First-principles data

1. LaCuOTe [P4/nmm]: LAK (remark: doubtful: it includes the strain energy of another functional's geometry) formation energy -2.10 eV/atom
2. monoclinic Ta2SiGe3 [C2]: PBEsol bulk modulus 166 GPa
3. AgCd2GaS4 [I-42m]: PBEsol volume 22.8 Å³/atom [experiment: AgCd2GaS4 (Pmn21): volume 23.30 Å³/atom (293 K, diffraction)]
4. tetragonal CuIn2AsSe2 [I-4m2], biaxial ε_∥ = -3%, (001) plane: r2SCAN lowest optical phonon at the zone centre (negative if imaginary) 43.08 cm⁻¹
5. monoclinic Rb2LiIrI5Br [Cm]: r2SCAN (remark: doubtful) hole mass (harmonic mean over directions) 1.948 m_e
6. triclinic CdGaAlSSe3 [P1], biaxial ε_∥ = -2%, (001) plane: SevenNet-0 (machine-learned potential) (remark: without LO-TO splitting) highest zone-center phonon 388 cm-1
7. tetragonal LiZnPSe4 [I-4]: LDA volume 23.1 Å³/atom
8. tetragonal RuCuIn [P4/nmm]: MS-B86bl volume 15.1 Å³/atom
9. wolframite-type ScNbO4: PBEsol lowest optical phonon at the zone centre (negative if imaginary) 136.5 cm⁻¹, mean lattice thermal conductivity at 300 K 7.364 W/(m K), mean lattice thermal conductivity at 300 K with a single isotope of each element 7.367 W/(m K)
10. trigonal AlSnSe3 [P-31m]: PBEsol+D3(BJ) calculated smallest direct gap 0.772 eV
11. monoclinic TeI3 [Cm]: HISS+SOC calculated band gap 1.73 eV
12. rhombohedral Cd5Sn3Se8 [R-3m]: HSE06 formation energy -0.52 eV/atom
13. tetragonal Li2PbGeS4 [I-42m], ε_[001] = +1.2%, uniaxial: r2SCAN lattice constant a 6.500 Å, lattice constant c 7.966 Å, density 4.163 g/cm³, mean distance to the nearest neighbour 2.382 Å, shortest distance from Pb to its first shell of neighbours 3.059 Å, longest distance from Pb to its first shell of neighbours 3.261 Å [experiment: unstrained Li2PbGeS4 (tetragonal, I-42m): a = 6.522, c = 7.76 Å (173 K), density 4.244 g/cm³ (173 K, calculated from X-ray cell)]
14. monoclinic Al4SbN3 [P21]: PET-OMAD-S+D3(BJ) (machine-learned potential) lowest optical phonon at the zone centre (negative if imaginary) 111.8 cm⁻¹
15. orthorhombic Y2Ir2In [Immm]: r2SCAN electron-phonon coupling constant λ 0.698, electrons' mean free path at 300 K 3.613 nm
16. trigonal Mg2STe [P3m1], biaxial ε_∥ = +2.25%, (0001) plane: r2SCAN lattice constant a 4.382 Å, lattice constant c 6.838 Å, density 3.041 g/cm³, mean distance to the nearest neighbour 2.551 Å, shortest distance from Mg to its first shell of neighbours 2.440 Å, longest distance from Mg to its first shell of neighbours 2.814 Å
17. orthorhombic Mg2Au3Zn3 [Amm2]: PET-MAD-S 1.6 (machine-learned potential) volume 16.8 Å³/atom
18. orthorhombic GeSiO4 [P2221]: PBEsol shear modulus (Hill average) 22.24 GPa, Young's modulus (Hill average) 52.18 GPa, Poisson's ratio (Hill average) 0.173, longitudinal speed of sound in a polycrystal 4.373 km/s, transverse speed of sound in a polycrystal 2.749 km/s
19. tetragonal Rb2SeCl4IBr [I4mm], biaxial ε_∥ = +2.4%, (110) plane: PET-OMat-S (machine-learned potential) energy relative to the unstrained cell 1.584 meV/atom, mean in-plane stress, positive in tension 0.287 GPa
20. monoclinic CsAgSn2O3 [C2]: MACE-MPA-0 (machine-learned potential) (remark: without LO-TO splitting) highest zone-center phonon 546 cm-1
21. orthorhombic Au2GaAlO4 [Pmma]: PET-OMAD-S (machine-learned potential) volume 11.5 Å³/atom
22. tetragonal Pd2InGa [P4/mmm]: HSE06 elastic constant C44 51.48 GPa, Poisson's ratio (Hill average) 0.367, longitudinal speed of sound in a polycrystal 4.277 km/s, transverse speed of sound in a polycrystal 1.958 km/s, elastic Debye temperature 260.6 K
23. BaMnAs [P4/nmm]: r2SCAN (remark: doubtful: it relaxed to a cell whose proportions differ from the given one's by over 8%) bulk modulus 26 GPa
24. tetragonal ZnCN2 [I-42d], under uniaxial strain of -1.5% in the [110] direction, other dimensions fixed: r2SCAN lowest optical phonon at the zone centre (negative if imaginary) 55.44 cm⁻¹, mean electronic relative permittivity 3.489, long-wavelength refractive index (mean over directions) 1.868